DFT results

In the lab, V3Si (Pm-3n) shows a volume of 13.24 Å³/atom (diffraction). At the HSEsol level, A15 trivanadium silicide shows a volume per atom of 12.3 Å^3/atom.
Experiment gives SrS (Fm-3m) a volume of 27.26 Å³/atom (diffraction). At the revPBE level, rock-salt strontium sulphide in Fm-3m, No. 225 shows a volume per atom of 28.6 Å^3/atom.
As measured, Ta4AlC3 (P63/mmc) has a volume of 12.64 Å³/atom (293 K, diffraction). According to PBEsol, at 300 K with vibrations, on the crystal relaxed again in that, Ta4AlC3 in P63/mmc, No. 194 has a volume per atom of 12.7 Å^3/atom.
Experiment gives Na2SiO3 (Cmc21) a volume of 12.58 Å³/atom (diffraction). According to rVV10, sodium metasilicate (Na2SiO3) in Cmc21, No. 36 has a volume per atom of 13.0 Å^3/atom.